DFT results

At the vdW-DF2 level, Ti3GeC2 in P63/mmc shows a second-order elastic constant C33 of 276 GPa, a second-order elastic constant C44 of 101 GPa and a second-order elastic constant C66 of 112 GPa.

At the HSE06 hybrid DFT level, rhombohedral bismuth telluride (remark: without LO-TO splitting) shows an ω_max(Γ) of 148 cm^-1. When it is measured, the highest zone-centre phonon is 134 cm⁻¹ (single crystal, 298 K, A1g Raman mode, bulk, Raman spectroscopy).

According to BEEF-vdW, europium monoxide in Fm-3m, No. 225 has a volume of 16.9 A^3/atom. Measurements on it find a volume of 17.01 Å³/atom (diffraction).

According to LAK, chalcopyrite copper indium diselenide in I-42d, No. 122 has a calculated minimum direct band gap of 0.16 eV. As measured, it has a band gap of 1.04 eV (chalcopyrite, single crystal, 300 K, spectroscopic ellipsometry).

At the DFT (PBEsol) level, antifluorite potassium sulfide shows a calculated band-gap energy of 2.36 eV.

At the rev-vdW-DF2 level, iron germanide (Fe2Ge3) in P-4c2, No. 116 shows a volume of 13.6 A^3/atom.

At the revPBE level, L12-ordered PtFe3 shows a heat of formation of -0.09 eV atom⁻¹.

According to LAK, cesium iodate in R3m, No. 160 (structure relaxed at the r²SCAN level) has a calculated minimum direct band gap of 3.60 eV. Experimentally, CsIO3 (R3m) has a band gap of 4.2 eV (powder).

At the HSE06, corrected for spin-orbit coupling level, rhombohedral BiI3 in R-3 shows a calculated band-gap energy of 2.05 eV. Experimentally, it has a band gap of 1.73 eV.

At the revTPSS level, Bi7O5F11 in C2, No. 5 shows a heat of formation of -2.04 eV atom⁻¹.

According to r2SCAN meta-GGA, MoSi2-type Al2Os has a lattice constant a of 3.158 angstrom and a c of 8.308 angstrom. Experimentally, it has a = 3.162, c = 8.302 Å (MoSi2 type).

At the vdW-DF2 level, cerium monosilicide in Pnma, No. 62 shows a spin moment of cerium of 1.01 μ_B.

According to PBE+D3, TmZn in Pm-3m has a lattice constant a of 3.470 angstrom. Measurements on it find a = 3.516 Å (CsCl type, 298 K).

At the HSEsol level, L12 Pt3Y shows a lattice constant a of 4.049 angstrom. When it is measured, a = 4.075 Å (ordered Cu3Au type).

At the r2SCAN meta-GGA level, cubic copper nitride shows a heat of formation of 0.24 eV atom⁻¹. When it is measured, the formation enthalpy is 18 kcal/mol (298 K).

At the r²SCAN+D4 level, Sm2O3 in C2/m shows a volume of 14.9 A^3/atom. When it is measured, the volume is 14.97 Å³/atom (diffraction).